{"compound": "ordered Sn₀.₅Ge₀.₅Se", "space_group": "Pmn2₁, no. 31", "system": "on the lattice of SnGeS2", "method": "PBE", "calculated band gap [eV]": 0.00}
{"compound": "NbSiO4", "space_group": "Cmmm", "system": "at 6 GPa", "method": "PBE", "average DOS within approximately ±0.2 eV of the Fermi level [states/eV per atom]": 0.202}
{"compound": "ordered Hg₀.₅Zn₀.₅S", "space_group": "P3̄m1, no. 164", "method": "rev-vdW-DF2", "E_form [eV per atom]": -0.37}
{"compound": "LiOH (anhydrous lithium hydroxide)", "space_group": "P4/nmm, no. 129", "system": "-1% biaxial strain in the (001) plane", "method": "rev-vdW-DF2", "calculated lowest direct bandgap [eV]": 4.189}
{"compound": "K4ZnP2", "space_group": "R-3m", "method": "r2SCAN", "a [angstrom]": 5.631, "length of lattice vector c [angstrom]": 26.10, "volumetric mass density [g/cc]": 1.972, "mean distance to the closest neighbouring atom [angstrom]": 2.828, "minimum distance from Zn to its nearest neighbors [angstrom]": 2.194, "first-shell Zn bond distance (max.) [angstrom]": 2.194, "observed": "a = 5.664, c = 26.101 Å (diffraction)"}
{"compound": "bct elemental tin", "space_group": "I4/mmm, no. 139", "method": "PBE+D3(BJ)", "volume per atom [Å³/atom]": 27.3, "observed": "volume 29.51 Å³/atom (diffraction)"}
{"compound": "NbP₄", "space_group": "P4/mmm, no. 123", "method": "r2SCAN", "volume per atom [Å³/atom]": 16.6}
{"compound": "Si", "space_group": "Pm-3m", "system": "+2% biaxial strain in the (111) plane", "method": "r2SCAN+D3(BJ)", "average DOS within approximately ±0.2 eV of the Fermi level [states/eV per atom]": 0.416, "mean Fermi velocity ⟨vF⟩ [10⁵ m/s]": 13.11, "energy difference ΔE with respect to the unstrained lattice [meV/atom]": 5.875, "direction-averaged in-plane stress σip (positive for tension) [GPa]": 2.981}